Crystal	Space group	System	Theory	Remark	Result	experiment
trigonal MnCo5Pd2	P3m1, #156	-	DFT (LDA)	doubtful	atomic volume 11 A^3/atom	-
3C-SiC	F-43m, #216	-	PET-OMat-S (machine-learned potential)	-	energy relative to the P63mc phase -3.92 meV per atom	-
trigonal ordered Mg0.25Cd0.25Zn0.5O	P3m1, #156	-	GW (G0W0 from PBE)	-	calculated lowest direct bandgap 1.482 eV	-
B2 IrAl	-	uniaxially strained by -3% along [111]	DFT (LDA)	-	lattice parameter a 2.965 Å; mass density 13.98 g/cm3; mean nearest-neighbour distance 2.502 Å; shortest Ir–neighbor distance in the first coordination shell 2.502 Å; longest Ir–X distance (X = first-shell neighbor) 2.589 Å; mean transverse strain ε_trans 0.819 %	unstrained IrAl (B2, Pm-3m): a = 2.977 Å; unstrained IrAl (Pm-3m): density 13.709 g/cm³ (X-ray)
KNaBi2O6	R3	-	DFT (PBE)	doubtful: the result may have an error that comes from the set-up or the analysis	average distance from the Bi site to its first coordination shell 2.145 Å	-
tetragonal LuCu4Al8	I4/mmm, #139	-	DFT (LDA)	-	average DOS within approximately ±0.4 eV of the Fermi level 0.267 states/eV per atom	-
tetragonal La2VRuO6	P4/mmm, #123	-	PET-OMat-S (machine-learned potential)	not the ground state	frequency of the lowest Γ-point optical mode (negative values denote imaginary frequencies) -120.3 cm^-1	-
monoclinic Ti5MoC6	C2/m, #12	-	PET-OMat-S (machine-learned potential)	without LO-TO splitting	highest phonon wavenumber at q = 0 (without LO–TO splitting) 711 cm^-1	-
orthorhombic ZrF4	Ccce, #68	at 6 GPa	PBE+D3(BJ)	doubtful	electron effective mass m* 3.58 mₑ	-
monoclinic YScGa2N4	Cm, #8	-	DFT (r2SCAN)	-	electron effective mass m* 0.20 mₑ	-
trigonal InBN2	P3m1, #156	-	DFT (r2SCAN)	-	frequency of the lowest Γ-point optical mode (negative values denote imaginary frequencies) 120.6 cm^-1	-
orthorhombic KScBr4	Cmmm, #65	+1.5% shear deformation between [001] and [100]	DFT (PBE)	-	calculated band-gap energy 2.4 eV	-
trigonal CoPt2Si6	P-3m1, #164	-	TPSS	-	calculated band-gap energy 0.0 eV	-
monoclinic Co3Pt2	C2/m, #12	-	EAM (force field)	-	bulk elastic modulus 220 GPa	-
trigonal VHfSSe3	P3m1, #156	magnetic moments reversed on every other (10-10) plane	DFT (LDA)	doubtful: it includes the strain energy of another functional's geometry	energy difference E − EFM (reference initialized as FM) 5.20 meV per V atom	-
zircon-type LuVO4	I41/amd, #141	-	DFT (PBE)	-	frequency of the lowest Γ-point optical mode (negative values denote imaginary frequencies) 99.19 cm^-1	-
NbSe2	-	isolated sheet, lattice parameters set to NbS2 values	DFT (PBE)	-	E_vac − EF 5.4 eV	-
hexagonal LaIr3Ge2	P6/mmm, #191	-	MACE-MPA-0 (machine-learned potential)	-	frequency of the lowest Γ-point optical mode (negative values denote imaginary frequencies) 45.10 cm^-1	-
trigonal ordered ZnS0.625Se0.375	P3m1, #156	ε_biax = +1% in the (0001) plane	DFT (PBEsol)	-	calculated band-gap energy 1.4 eV	-
tetragonal Ca2ScNbO6	P4/mmm, #123	lattice parameters set to Sr2ScNbO6 values	DFT (r2SCAN)	-	calculated band-gap energy 1.8 eV	-
trigonal TiO2	P3121, #152	uniaxially strained by +0.5% along [0001]	GFN1-xTB (tight binding)	-	atomic volume 17 A^3/atom	unstrained TiO2 (P42/mnm): volume 10.38 Å³/atom (diffraction)
cubic TaC	-	uniaxially strained by +1.5% along [111]	DFT (PBEsol)	-	density of states at the Fermi level 0.322 states/eV per atom; ⟨vF⟩ 9.500 10⁵ m/s; strain energy 3.210 meV per atom; applied uniaxial stress (σ > 0 for tension) 6.445 GPa	-
BiSb3Pb4O14	R-3m	-	MACE-MPA-0+D3(BJ) (machine-learned potential)	-	modulus of rigidity (Hill average) 57.24 GPa; VRH-averaged elastic modulus E 149.8 GPa; elastic constant C11 203.3 GPa; elastic constant C12 90.77 GPa; elastic constant C13 96.00 GPa; elastic constant C33 202.4 GPa	-
Li4Au2AgAl	R-3m	-	MACE-MPA-0 (machine-learned potential)	-	elastic constant C44 16.09 GPa; νH 0.364; aggregate compressional wave velocity VP 3.117 km s⁻¹; vt (polycrystal) 1.441 km s⁻¹; θD from elastic constants 195.3 K	-
rhombohedral PbSi3C2Ge2	R3m, #160	-	PET-OMat-S (machine-learned potential)	-	heat of formation 0.2 eV/atom	-
AuCrO2	R-3m	-	DFT (PBEsol)	-	largest on-site spin moment 2.868 Bohr magnetons	-
ZnCd3Te4	P-43m	-	hybrid DFT (HSE06)	-	calculated band-gap energy 1.5 eV	-
tetragonal LiAgO	I4/mmm, #139	-	DFT (PBE)	-	calculated lowest direct bandgap 1.682 eV	-
monoclinic W3Ru	P2/m, #10	-	DFT (r2SCAN)	-	average DOS within approximately ±0.2 eV of the Fermi level 0.806 states/eV per atom; ⟨vF⟩ 4.750 10⁵ m/s	-
InB3N2As2	P3m1	-	GFN1-xTB (tight binding)	without LO-TO splitting	highest phonon wavenumber at q = 0 (without LO–TO splitting) 876 cm^-1	-
monoclinic Li5TaO5	C2/m, #12	-	DFT (PBE)	-	average of the 6 shortest interatomic distances from the Ta site 2.003 Å	-
trigonal ordered Si0.5Sn0.5	P-3m1, #164	-	WC	-	average DOS within approximately ±0.2 eV of the Fermi level 0.301 states/eV per atom	-